DFT results

| Crystal | Symmetry | System | experiment | Method | Remark | Result |
|---|---|---|---|---|---|---|
| O6PbSSr | P312 | - | - | HSE06 hybrid DFT | - | calculated smallest direct gap 3.292 eV |
| wurtzite boron monophosphide | P63mc | +2.25% biaxial strain in (11-20), no Poisson relaxation | unstrained BP (zinc blende, F-43m): highest zone-centre phonon 794 cm⁻¹ (300 K, Raman scattering) | DFT-LDA | without LO-TO splitting | top optical phonon 792 cm⁻¹ |